Computed values

potassium gold gallium telluride (KAuGa2Te4) (I-4) was studied in M11-L, where its calculated bandgap energy equals 0.49 eV.
Br2 Cl2 Ga1 O1 Ta1 (P1) was studied in r2SCAN+rVV10, where its calculated bandgap energy equals 1.77 eV.
The (11-20) surface plane of Al2 P1 Sb1 (R3m) (6.2 Å thin film) was studied in hybrid DFT (HSE06), where its calculated bandgap energy equals 0.63 eV.
Within GW (G0W0@r2SCAN), strontium palladium selenide (SrPdSe2) (Cmcm) is found to have a calculated bandgap energy of 0.82 eV.
yttrium bismuth selenide (YBiSe) (P4/nmm) was studied in AM05, where its calculated bandgap energy equals 0.00 eV.
The (110) surface of MnPd2In (Fm-3m) (6.7 Å film) was studied in PBEsol+DMFT, where its calculated bandgap energy equals 0.00 eV.
The (110) surface of W4Rh5Zn (P4/mmm) (7.8 Å film) was studied in r2SCAN+SOC, where its calculated bandgap energy equals 0.00 eV.
Within B3PW91, Hg3 Mg6 S2 Se4 Te3 (Cm) is found to have a calculated bandgap energy of 1.44 eV.
Within TPSS, the (100) surface plane of calcium zinc nitride (Ca2ZnN2) (I4/mmm) (7.1 Å thin film) is found to have a calculated bandgap energy of 0.00 eV. As measured, Ca2ZnN2 (I4/mmm) has an optical gap of 1.6 eV (roughly, an indirect gap, at 300 K, by diffuse reflectance, on a polycrystal).
The (001) surface plane of Rh2ZnIn5 intermetallic (P42/m) (3.6 Å thin film) was studied in HSE03, where its calculated bandgap energy equals 0.00 eV.
The (010) surface plane of Rh5Cu intermetallic (C2/m) (7.5 Å thin film) was studied in WC, where its calculated bandgap energy equals 0.00 eV.
barium magnesium silver silicide (BaMg2AgSi) (I4mm) was studied in r2SCAN+SOC, where its calculated bandgap energy equals 0.00 eV.